Calculations on SrAg2Zn intermetallic in R-3m with HSE06 yield a N(E) within ~0.2 eV of EF of 0.377 states/eV per atom and a ⟨vF⟩ of 9.338 10⁵ m/s. With vdW-DF3-opt1, we obtain for ScZnCoGa intermetallic in F-43m a N(E) within ~0.2 eV of EF of 0.705 states/eV per atom and a ⟨vF⟩ of 3.537 10⁵ m/s. With AM05, we obtain for HfLiNi in I4mm a N(E) within ~0.2 eV of EF of 0.505 states/eV per atom and a ⟨vF⟩ of 3.491 10⁵ m/s. Calculations on Rh3PtAl4 intermetallic in P4/mmm with BEEF-vdW yield a N(E) within ~0.2 eV of EF of 0.460 states/eV per atom. Calculations on V6TaMo in P4/mmm with PBEsol yield a N(E) within ~0.2 eV of EF of 1.587 states/eV per atom. With LDA, we obtain for W2Nb intermetallic in Cmmm a N(E) within ~0.2 eV of EF of 0.446 states/eV per atom. Calculations on the cesium sodium zinc fluoride Cs2NaZnF6 in Fm-3m (at 4 GPa) with vdW-DF-C09 (remark: doubtful: the average over energy may be far from the value at the Fermi level itself, and can even change the other way) yield a N(E) within ~0.2 eV of EF of 1.480 states/eV per atom. Calculations on Hf2ZrRh intermetallic in P4/mmm with r²SCAN+SOC yield a N(E) within ~0.2 eV of EF of 0.878 states/eV per atom and a ⟨vF⟩ of 3.459 10⁵ m/s. With r2SCAN, we obtain for SrCaCd2 intermetallic in Fm-3m (on the lattice of SrCaAg2) a N(E) within ~0.2 eV of EF of 0.626 states/eV per atom, a ⟨vF⟩ of 6.511 10⁵ m/s, a directionally averaged bare plasma frequency of 5.494 eV and an orientationally averaged ρλ figure of merit of 12.22 10⁻¹⁶ Ω m². With LDA, we obtain for ZrV3CN3 in Amm2 a N(E) within ~0.2 eV of EF of 0.465 states/eV per atom. With LDA+SOC, we obtain for Hf3TiRh2 in P4mm (-0.75% biaxial strain in the (001) plane) a N(E) within ~0.2 eV of EF of 0.702 states/eV per atom. Calculations on the yttrium zirconium indium nitride Y2ZrInN in P4/mmm with PBEsol yield a N(E) within ~0.2 eV of EF of 0.580 states/eV per atom, a shear modulus (VRH average) of 71.19 GPa, an E_VRH of 175.5 GPa, a c11 of 203.9 GPa, a c12 of 38.70 GPa and a c13 of 66.79 GPa. With r²SCAN+SOC, we obtain for Mg2YIr2 intermetallic in I4/mmm (on the lattice of Mg2YFe2) a N(E) within ~0.2 eV of EF of 0.481 states/eV per atom. Calculations on Y3RuNi2 intermetallic in P4/mmm with r2SCAN yield a N(E) within ~0.2 eV of EF of 0.539 states/eV per atom. Calculations on V2CuGa intermetallic in Pmmm with r2SCAN yield a N(E) within ~0.2 eV of EF of 0.826 states/eV per atom, a ⟨vF⟩ of 3.139 10⁵ m/s, a directionally averaged bare plasma frequency of 4.790 eV and an orientationally averaged ρλ figure of merit of 8.664 10⁻¹⁶ Ω m². Calculations on PtNi intermetallic in R-3m (+1% biaxial strain in the (11-20) plane) with GAM yield a N(E) within ~0.2 eV of EF of 1.670 states/eV per atom, a ⟨vF⟩ of 2.929 10⁵ m/s, a spin polarization near the Fermi level of -77.02 %, a largest local spin magnetic moment μ_spin of 0.867 μ_B, an energy difference ΔE with respect to the unstrained lattice of 2.828 meV/atom and a ⟨σ∥⟩ (tension positive) of 3.557 GPa. When unstrained Ni0.5Pt0.5 (alloy, Fm-3m) is measured, the ordered moment is 0.28 μB (for Ni, magnetic diffuse neutron scattering). Calculations on Cu3Al in P63/mmc with r2SCAN yield a N(E) within ~0.2 eV of EF of 0.303 states/eV per atom and an energy relative to the Fm-3m phase of -14.19 meV/atom. With WC, we obtain for Li3Zn in Fm-3m a N(E) within ~0.2 eV of EF of 0.460 states/eV per atom and a ⟨vF⟩ of 7.379 10⁵ m/s. With PBEsol+SOC, we obtain for Mn2CoSn intermetallic in F-43m a N(E) within ~0.2 eV of EF of 1.336 states/eV per atom, a largest local spin magnetic moment μ_spin of 3.244 μ_B and a largest orbital moment magnitude on any atom of 0.070 μ_B. Calculations on AlSe (aluminum monoselenide) in Fm-3m with mTASK yield a N(E) within ~0.2 eV of EF of 0.398 states/eV per atom and a ⟨vF⟩ of 9.101 10⁵ m/s. Calculations on the titanium molybdenum niobium carbide Ti2MoNbC4 in P4mm with HISS yield a N(E) within ~0.2 eV of EF of 0.233 states/eV per atom. With PBEsol, we obtain for AlIn2Se2P2 in C2/m a N(E) within ~0.2 eV of EF of 0.433 states/eV per atom. With r²SCAN+SOC, we obtain for Lu2AsBi in R-3m (-1.2% biaxial strain in the (0001) plane) a N(E) within ~0.2 eV of EF of 0.168 states/eV per atom, a ⟨vF⟩ of 6.937 10⁵ m/s, an energy difference ΔE with respect to the unstrained lattice of 3.034 meV/atom and a ⟨σ∥⟩ (tension positive) of -1.563 GPa. With HISS, we obtain for Ag3AuSn2 intermetallic in P-3m1 (on the lattice of Pd3AuSn2) a N(E) within ~0.2 eV of EF of 0.277 states/eV per atom. With optB88-vdW+SOC, we obtain for Heusler MnCo2Ge (at 5 GPa) a N(E) within ~0.2 eV of EF of 0.302 states/eV per atom, a largest local spin magnetic moment μ_spin of 2.972 μ_B and a largest orbital moment magnitude on any atom of 0.028 μ_B. Measurements on MnCo2Ge (Fm-3m) at ambient pressure find an ordered moment of 3.25 μB (for Mn, XMCD). With BEEF-vdW, we obtain for Pt2Te in P63/mmc (+3% uniaxial strain along [1-100]) a N(E) within ~0.2 eV of EF of 0.505 states/eV per atom. With HSE06+D3(BJ), we obtain for HfTeSe in C2/m (at 6 GPa) a N(E) within ~0.2 eV of EF of 0.119 states/eV per atom. Calculations on MgZrNi2 intermetallic in Amm2 with HSE06 yield a N(E) within ~0.2 eV of EF of 0.558 states/eV per atom. With LDA, we obtain for MgHfPtZn intermetallic in F-43m (+1.5% biaxial strain in the (001) plane) a N(E) within ~0.2 eV of EF of 0.429 states/eV per atom, a ⟨vF⟩ of 4.174 10⁵ m/s, an energy difference ΔE with respect to the unstrained lattice of 3.475 meV/atom and a ⟨σ∥⟩ (tension positive) of 2.284 GPa. With PBEsol, we obtain for the yttrium lutetium chromium oxide Y2LuCrO in P4/mmm (at 15 GPa) a N(E) within ~0.2 eV of EF of 0.829 states/eV per atom, a spin polarization near the Fermi level of 1.99 % and a largest local spin magnetic moment μ_spin of 3.302 μ_B. With HSE12s+SOC, we obtain for vulcanite copper monotelluride in Pmmn (+3% biaxial strain in the (001) plane) a N(E) within ~0.2 eV of EF of 0.328 states/eV per atom and a ⟨vF⟩ of 7.527 10⁵ m/s. With HSE12s, we obtain for the niobium molybdenum ruthenium nitride NbMo2RuN4 in P3m1 a N(E) within ~0.2 eV of EF of 0.419 states/eV per atom.